CoGeNi3Si3 (Pm)
functional: PBEsol
atomic volume: 12 Å^3/atom

löllingite-type As2Ru
functional: PBEsol
K_0: 170 GPa

ordered Hf0.5Zr0.5Se2 (Cmmm)
functional: PET-MAD-S 1.6 (machine-learned potential)
atomic volume: 26 Å^3/atom

As3Ga2In4Sb3 (C2)
functional: r2SCAN
shortest Ga–neighbor distance in the first coordination shell: 2.487 Å
distance from gallium to the furthest atom in its first coordination sphere: 2.666 Å

AlIn2N3 (Cmc21), -2.4% equibiaxial strain in (100)
functional: PET-OMat-S (machine-learned potential)
elastic strain energy: 13.06 meV per atom
half-trace of the in-plane stress tensor (compression negative): -6.164 GPa

Li2TaNbO6 (R3), at 12 GPa
functional: HSE06@PBE
calculated bandgap: 5.9 eV

Ru4PtNi3 (P4/mmm)
functional: r2SCAN
remark: doubtful: it includes the strain energy of another functional's geometry
E_f: 0.2 eV/atom

nichromite (Cr2NiO4), -1.5% strain applied along the [001] axis
functional: PBEsol
atomic volume: 10 Å^3/atom
expt.: unstrained Cr2NiO4 (Fd-3m): volume = 10.24 Å³/atom (302 K, diffraction)

Ni8Pd3Pt (C2/m)
functional: PBEsol
density ρ: 11.38 g/cm3
mean nearest-neighbour distance: 2.532 Å
unit-cell parameter a: 8.816 Å
unit cell dimension b: 5.185 Å
unit cell dimension c: 6.284 Å
lattice parameter β (conventional cell): 91.38 degrees

FePtNi6 (P4/mmm), +1.5% biaxial strain in the (001) plane
functional: EAM (force field)
elastic strain energy: 2.174 meV per atom
half-trace of the in-plane stress tensor (compression negative): 1.947 GPa

Al2HfMgO6 (Imm2)
functional: PBE
harmonic mean of the directional hole effective masses: 1.321 m_0

S4Se4Sn3Ti (Cm)
functional: BLYP
remark: doubtful: the gap is so narrow that the bands may be crossed or inverted
calculated minimum direct band gap: 0.204 eV

Cd2ZnO3 (P-6m2)
functional: SevenNet-0 (machine-learned potential)
E_f: -1.1 eV/atom

FeMnNi3Pd3 (P-4m2), +0.5% strain applied along the [110] axis
functional: LDA
total magnetic moment per atom: 1.2 μB per atom

perovskite RbMnF3 (Pm-3m), -1.5% biaxial strain in the (001) plane
functional: PBEsol
density ρ: 4.428 g/cm3
mean nearest-neighbour distance: 2.264 Å
shortest Mn–neighbor distance in the first coordination shell: 2.080 Å
distance from manganese to the furthest atom in its first coordination sphere: 2.138 Å
lattice strain perpendicular to the (001) planes: 1.213 %
expt.: unstrained RbMnF3 (perovskite, Pm-3m): density = 4.32 g/cm³

PtS4Sn (P2/m), -2% equibiaxial strain in (100)
functional: LDA
remark: doubtful: it includes the strain energy of another functional's geometry
elastic strain energy: 3.272 meV per atom

ordered Hg0.5Zn0.5Se0.5Te0.5 (R3m)
functional: MACE-MPA-0+D3(BJ) (machine-learned potential)
remark: without LO-TO splitting
maximum zone-center phonon frequency (no LO-TO splitting): 172 cm⁻¹

zinc-blende GaN (F-43m), +1% biaxial strain in the (001) plane
functional: optB88-vdW
calculated minimum direct band gap: 1.434 eV
expt.: unstrained GaN (zincblende, F-43m): band gap = 3.3 eV (0 K, direct)

Al2O3 (Pna21), -2.4% biaxial strain in the (010) plane
functional: PBE
calculated bandgap: 5.0 eV
expt.: unstrained Al2O3 (α, R-3c): band gap = 8.8 eV (300 K)

Al3AsSb2 (Imm2)
functional: PET-MAD-S 1.6+D3(BJ) (machine-learned potential)
atomic volume: 27 Å^3/atom

Li3Ni3TeO8 (R-3m), -1.6% biaxial strain in the (0001) plane
functional: PBEsol
DOS near E_F (about ±0.4 eV): 0.237 states/eV per atom
electron spin polarization in an energy window around E_F: 78.45 %
maximum local spin moment: 1.264 μ_B
elastic strain energy: 5.498 meV per atom
half-trace of the in-plane stress tensor (compression negative): -5.277 GPa

SeTeV (P-6m2), -1.2% equibiaxial strain in (0001)
functional: rev-vdW-DF2
DOS near E_F (about ±0.2 eV): 0.709 states/eV per atom
electron spin polarization in an energy window around E_F: -23.25 %
maximum local spin moment: 0.805 μ_B
elastic strain energy: 2.405 meV per atom
half-trace of the in-plane stress tensor (compression negative): -1.264 GPa

AsBrCr (P-6m2), in the unit cell of MoAsBr
functional: rev-vdW-DF2
mean nearest-neighbour distance: 2.504 Å
Cr-site bond length averaged over the 6 nearest neighbours: 2.504 Å

Ge2PbSn (Pmm2)
functional: PBE
DOS near E_F (about ±0.2 eV): 0.203 states/eV per atom